compound	space group	case	theory	remark	result	lab value
ZrPt	Pmma	-	r2SCAN+rVV10	-	net moment 0.0 μB per atom	-
Al3GaP4 grown anion-first on GaP that is strained by +1.4%	-	-	HSE06 with PBE spin-orbit shift and PBE potential alignment	positive if it keeps its carrier in the second material	valence band offset 0.448 eV; conduction band offset -0.288 eV	-
α-LiSiON	-	-	DFT (r2SCAN)	-	net moment 0.0 μB per atom	-
ThFe2Si2	I4/mmm	(001) surface	DFT (r2SCAN)	on (001), nearest to Si and Th	barrier to splitting adsorbed NH3 in r2SCAN 0.67 eV; transition-state energy for splitting NH3 in r2SCAN -0.17 eV; energy of NH3's fragments side by side in r2SCAN -1.71 eV	-
Cs2In3Br9	P-3m1	-	r2SCAN+rVV10	-	net moment 0.0 μB per atom	-
Nb12Os4O	R32	spin polarization neglected	DFT (r2SCAN)	-	density 11.20 g/cm³; cohesive energy 7.00 eV/atom; states at Fermi level 0.615 per eV per atom	-
Lu2HgS4	P-1	-	DFT (r2SCAN)	-	volume 26 Å³ per atom	-
ordered Na0.25Li0.75Cl	Pm-3m	-	DFT (r2SCAN)	-	energy of formation -2.1 eV per atom	-
Th3Ge2	P4/mbm	-	DFT (r2SCAN)	-	density 10.50 g/cm³; energy above competing phases -4 meV/atom; cohesive energy 5.87 eV/atom; states at Fermi level 0.83 per eV per atom	density = 10.48 g/cm³ (tetragonal)
Hg2CdZnS4	R3m	-	r2SCAN+rVV10	-	net moment 0.0 μB per atom	-
TbRu2P2	I4/mmm	-	DFT-PBE	-	energy of formation -1.0 eV per atom	-
Sc2CBr2	R-3m	-	r2SCAN+rVV10	-	calculated band gap 1.0 eV	-
NaInGeO4	Pnma	-	r2SCAN+rVV10	-	volume 13 Å³ per atom	-
SiO2: α-quartz with 1 B added, and 1 O and 1 Si removed, in charge state −1, structure 1a5f15	-	-	DFT (r2SCAN)	-	energy from the start -4.38 eV	-
ZrRhZn	Cmcm	(130) surface	r2SCAN+rVV10	-	work function 4.0 eV	-
K2Cu10S7	C2	element: Cu, temperature: 600, vacancies: 0	PET-MAD corrected by r2SCAN, by classical dynamics	-	activation energy of Cu's diffusion in the perfect crystal, in dynamics under a potential corrected by DFT 0.27 eV	-
PdPtAg(001) slab	Imm2	-	DFT (r2SCAN)	-	surface energy 1.4 J/m²	-
Mg3Pd2Au2(112) slab	I4/mmm	-	DFT (r2SCAN)	-	surface energy 1.1 J/m²	-
LaNiAl4	Cmcm	-	DFT (r2SCAN)	-	density 4.61 g/cm³; energy above competing phases 33 meV/atom; cohesive energy 4.38 eV/atom; states at Fermi level 0.33 per eV per atom	-
Pb2(BO3)Br	P321	-	r2SCAN+rVV10	-	net moment 0.0 μB per atom	-
Na2SrCuH5	I4/mcm	-	DFT (r2SCAN)	-	energy of formation -0.4 eV per atom	-
CuGaO2 doped to 10^20.7 cm⁻³ with magnesium and prepared at a growth temperature of 570 °C, a copper share of 1 and an anion share of 0.7	-	-	r2SCAN	-	log10 of the holes per cm³ 19.20	-
Li2CdGeSe4	I-4	-	r2SCAN+rVV10	-	net moment 0.0 μB per atom	-
EuAlF5	C2/m	-	r2SCAN, with faces that a learned potential relaxed and DFT didn't	-	formation energy of a 5 nm particle, from slabs that a learned potential relaxed and DFT didn't -3.884 eV per atom	-
GaSb doped to 10^20.17 cm⁻³ with zinc and grown at 700 °C with the anion chemical potential a fraction 0.9 of the way from the anion-poor to the anion-rich limit	-	-	HSE (33% exact exchange) defect energies in mass action	-	log10 of the holes per cm³ 20.16; log10 of the compensating charge per cm³ 18.39; supersaturation -0.255 eV	-
chalcopyrite CaGeN2	-	-	r2SCAN+U, at the ground state's structure	-	estimated depth of Eu²⁺'s 5d level below the conduction band 0.26 eV	-
GaP, doped with 10^19.3 cm⁻³ Be, grown at 1000 °C with anion share 0.35 and 10^−1 bar of hydrogen, annealed at 475 °C	-	-	r2SCAN	-	log10 of the holes per cm³ 19.30; supersaturation -0.486 eV	-
HgIBr	Pmmn	-	hybrid DFT (HSE06)	-	calculated least direct gap 1.88 eV	HgIBr (alloy, Cmc21): band gap = 2.7 eV (approximate absorption edge from UV-vis diffuse reflectance)
Li3MgAlTe2S2	Pnma	-	DFT (r2SCAN)	-	energy of formation -1.2 eV per atom	-
TlNO2	Amm2	-	hybrid DFT (HSE06)	-	calculated least direct gap 3.18 eV	-
rock-salt LuS(100) slab	-	-	DFT-PBE	-	work function 2.5 eV	-
GaAs doped to 10^18.5 cm⁻³ with zinc and grown at 900 °C with the anion chemical potential a fraction 0.7 of the way from the anion-poor to the anion-rich limit	-	-	r2SCAN	-	log10 of the holes per cm³ 18.50; supersaturation -1.16 eV	-